Simulation summary

cubic NbPbSrNaO6 [#216] by PBEsol (remark: doubtful) -> hole mass (harmonic mean over directions) 1.451 m_e
tetragonal Y2NBi [#129] by HSE06 -> calculated band gap 0.00 eV
tetragonal Zn4Cu3Mn [#123] by MACE-MPA-0 (machine-learned potential) -> elastic constant C44 82.13 GPa, Poisson's ratio (Hill average) 0.342, longitudinal speed of sound in a polycrystal 4.376 km/s, transverse speed of sound in a polycrystal 2.143 km/s, elastic Debye temperature 303.7 K
trigonal CrMgRbCsH6 [#156], spins alternating (10-10) planes by TASK -> net moment 0.00 μB/atom
cubic RhRb3H6 [#225] by AM05 -> Poisson's ratio (Hill average) 0.243, longitudinal speed of sound in a polycrystal 3.537 km/s, transverse speed of sound in a polycrystal 2.061 km/s, elastic Debye temperature 266.9 K
triclinic C8H7BrO2Ru [#2], at 6 GPa by vdW-DF2 -> volume 9.9 Å³/atom; vs experiment: C8H7BrO2Ru (P-1) at ambient pressure: volume = 12.71 Å³/atom (298 K, diffraction)
Sn4HgSeTe4 [I4mm] by r²SCAN+rVV10 -> density of states within about 0.2 eV of the Fermi level 0.249 states/eV per atom
rhombohedral LuMg2SbO6 [#146] by r2SCAN -> elastic constant C13 96.56 GPa, elastic constant C33 262.3 GPa, elastic constant C44 96.96 GPa, Poisson's ratio (Hill average) 0.263, longitudinal speed of sound in a polycrystal 6.685 km/s, transverse speed of sound in a polycrystal 3.793 km/s
C40 chromium disilicide [#180] by PBEsol+DMFT -> largest lasting moment of a d shell in the paramagnet 0.066 μB, largest instantaneous moment of a d shell 1.807 μB
orthorhombic Al3Cu3MoNb [#25], -1.2% uniaxial strain along [001] by r2SCAN -> volume 14.2 Å³/atom
In4GaAlAs6 [Cm] by r2SCAN -> lattice constant a 18.41 Å, lattice constant b 4.211 Å, lattice constant c 8.423 Å, density 5.254 g/cm³, mean distance to the nearest neighbour 2.558 Å, β of the conventional cell 103.2 °
tetragonal IrSc2Mg [#123], -0.5% biaxial strain in the (110) plane by MS2 -> calculated band gap 0.00 eV
monoclinic ordered KZr0.5Ti0.5O3 [#8], -0.8% uniaxial strain along [100] by r²SCAN+rVV10 -> mean electron mass 1.66 m_e
tetragonal AlIn2P3 [#139], on the lattice of In2AlAs3 by r2SCAN -> mean distance to the nearest neighbour 2.670 Å, mean distance from the P site to its 6 nearest neighbours 2.781 Å
orthorhombic Bi2FeCoO8 [#65], +2.25% biaxial strain in the (100) plane, other dimensions held by r2SCAN -> calculated band gap 0.00 eV
rhombohedral Bi2Sr3O8 [#166] by PBEsol -> energy of formation -1.80 eV/atom
YMn3Ga9 [C2/m], on the lattice of YMn3Al9 by PBEsol -> net moment 0.04 μB/atom
orthorhombic GeSc2S4 [#66] by PET-OMAD-S (machine-learned potential) -> bulk modulus 71 GPa
orthorhombic Y3SiN [#63], -1% biaxial strain in the (001) plane by PET-OMat-S (machine-learned potential) -> volume 20.7 Å³/atom
Mg2P2O7 [P21/c], on the lattice of Fe2P2O7 by r2SCAN -> calculated band gap 6.09 eV
monoclinic CuAuCs2Te2 [#12] by r2SCAN -> mean electron mass 0.34 m_e
tetragonal Ni15CoFe4 [#123] by MEAM (force field) -> lowest optical phonon at the zone centre (negative if imaginary) 64.80 cm⁻¹
tetragonal InPt6Co [#123], -0.5% biaxial strain in the (001) plane by PBEsol (remark: not the ground state) -> calculated band gap 0.00 eV
monoclinic BiAs7S12 [#6], -1.6% biaxial strain in the (010) plane by rVV10 -> calculated band gap 0.82 eV